RbBrF6 (R-3): calculated and measured properties

Lattice constant a
- calculated, GGA-PBEsol: 7.708 Å
- lab: 7.576 Å (K[AsF6] type, single crystal, 100 K, single-crystal XRD)

Highest zone-center phonon (calculated without LO-TO splitting)
- calculated, vdW-DF-C09: 522.5 cm⁻¹
- calculated, GGA-PBEsol: 554 cm⁻¹
- calculated, SevenNet-l3i5 (machine-learned potential): 555.5 cm⁻¹
- lab: 564 cm⁻¹ (powder, Raman spectroscopy at room temperature)

Lattice constant c
- calculated, GGA-PBEsol: 7.602 Å
- lab: 7.568 Å (K[AsF6] type, single crystal, 100 K, single-crystal XRD)